ordered Cd0.2Zn0.8S (R3m, #160), -2.4% biaxial strain in the (0001) plane
functional: Stillinger-Weber (force field)
cell volume per atom: 20.2 Å³ per atom

Ga5AlAs6 (Cm, #8)
functional: GGA-PBE
cell volume per atom: 23.7 Å³ per atom

TaVWN3 (Amm2), at 1.5 GPa
functional: GGA-PBEsol
cell volume per atom: 9.7 Å³ per atom

VSe (Cmcm, #63)
functional: PET-OMat-S (machine-learned potential)
remark: doubtful: it relaxed to a cell whose proportions differ from the given one's by over 8%
cell volume per atom: 17.9 Å³ per atom
experimental value: VSe (P63/mmc): volume 16.59 Å³/atom (diffraction)

NbTi2MoC4 (Cmm2, #35)
functional: GGA-PBE
cell volume per atom: 10.9 Å³ per atom

NbSn2S6 (P-3m1, #164)
functional: LDA
cell volume per atom: 20.3 Å³ per atom

Ir2NiAg2Cu7 (Pmm2, #25)
functional: LDA
cell volume per atom: 12.3 Å³ per atom

Ti2HfCN2 (P3m1)
functional: TPSS
cell volume per atom: 10.5 Å³ per atom

NiAuSn8 (C222, #21), -1.5% uniaxial strain along [010]
functional: GGA-PBEsol
cell volume per atom: 23.3 Å³ per atom

anatase-type ZrO2
functional: GGA-PBEsol
cell volume per atom: 14.2 Å³ per atom
experimental value: ZrO2 (P21/c): volume 11.88 Å³/atom (diffraction)

LuMn4Al8 (I4/mmm, #139), at 4 GPa
functional: MACE-MPA-0 (machine-learned potential)
cell volume per atom: 14.3 Å³ per atom

PbSi4C5 (R3m, #160), +1% uniaxial strain along [0001]
functional: PET-OMat-S (machine-learned potential)
cell volume per atom: 12.0 Å³ per atom

VSbO2F2 (C2/c)
functional: PBE+U
cell volume per atom: 14.0 Å³ per atom

Hg4STe2Se (Pmm2)
functional: RPBE
cell volume per atom: 34.0 Å³ per atom

GaP, -2% uniaxial strain along [110]
functional: PBE+D3
cell volume per atom: 20.2 Å³ per atom
experimental value: unstrained GaP (F-43m): volume 20.24 Å³/atom (diffraction)

ordered Mg0.125Zn0.875O (Pm, #6), +0.8% biaxial strain in the (010) plane
functional: PET-OMat-S (machine-learned potential)
cell volume per atom: 12.5 Å³ per atom

ordered Ta0.25Nb0.75P (C2/m, #12)
functional: PET-OMat-S (machine-learned potential)
cell volume per atom: 16.5 Å³ per atom

WSi2 (Fm-3m, #225)
functional: MACE-MPA-0 (machine-learned potential)
cell volume per atom: 16.3 Å³ per atom
experimental value: WSi2 (I4/mmm): volume 13.48 Å³/atom (diffraction)

HfS2 (Pa-3)
functional: GGA-PBEsol
cell volume per atom: 20.1 Å³ per atom

PtNi3Si4 (Pmc2_1, #26)
functional: SevenNet-l3i5 (machine-learned potential)
cell volume per atom: 12.9 Å³ per atom

MgZn5STe5 (P3m1)
functional: GGA-PBEsol
cell volume per atom: 27.2 Å³ per atom

ZnB2ZrO6 (R-3, #148)
functional: MACE-MPA-0 (machine-learned potential)
cell volume per atom: 10.3 Å³ per atom

ErDy2Co13B2 (P6/mmm, #191)
functional: GGA-PBE
cell volume per atom: 12.7 Å³ per atom

3C-SiC (F-43m, #216), -1% uniaxial strain along [001]
functional: r²SCAN
cell volume per atom: 10.3 Å³ per atom
experimental value: unstrained SiC (F-43m): volume 10.35 Å³/atom (diffraction)